C4H10O3S (P21/c): theory against experiment

Volume: calculated: r2SCAN+rVV10 8.41 Å³/atom | lab: 8.80 Å³/atom (150 K, diffraction)